When Te-site Bi (site 1 of 4) in a sheet of Sb2STe2 (sublattice concentration 1/8) is calculated with DFT (r2SCAN) (remark: doubtful), the unit-cell edge length b is 7.199 Å and the relative change in area per atom is -2.296 %. When C-site As in RbC2O2 (P-1, triclinic) (sublattice concentration 1/12) is calculated with DFT (r2SCAN) (remark: doubtful: two programs disagree under PBEsol), the unit-cell edge length b is 7.034 Å, the cell length c is 6.680 Å and the relative change in mean atomic volume is 5.718 %. We ran DFT-PBEsol on zinc molybdenum oxide (ZnMo2O7) (P21, monoclinic) (remark: doubtful) and found that its unit-cell edge length b is 8.537 Å. When N-site F (site 4 of 8) in zinc nitride (ZnN6) (C2, monoclinic) (8.33% F doping) is calculated with hybrid DFT (HSE06) (remark: doubtful), the unit-cell edge length b is 5.720 Å. When magnesium metavanadate (MgV2O6) (C2/m, monoclinic) is calculated with DFT-PBEsol, the unit-cell edge length b is 3.463 Å. When it is measured, a = 9.296, b = 3.5, c = 6.741 Å (monoclinic brannerite-type, powder XRD, on the paper's own axes). We ran DFT (r2SCAN) on GaIn2P2Sb (Cm, monoclinic) and found that its unit-cell edge length b is 12.57 Å, its D_calc is 5.030 g/cc, its mean distance to the closest neighbouring atom is 2.478 Å and its average distance between Ga and its 4 nearest neighbours is 2.499 Å. We ran hybrid DFT (HSE06) on KHO (P21/c, monoclinic) and found that its unit-cell edge length b is 3.957 Å. Experimentally, KHO (P21/c) has b = 3.945 Å (77 K, neutron powder diffraction, on the paper's own axes). When sodium lanthanum technetium nitride (Na2LaTcN4) (C2, monoclinic) is calculated with DFT-PBEsol (remark: doubtful), the unit-cell edge length b is 9.525 Å.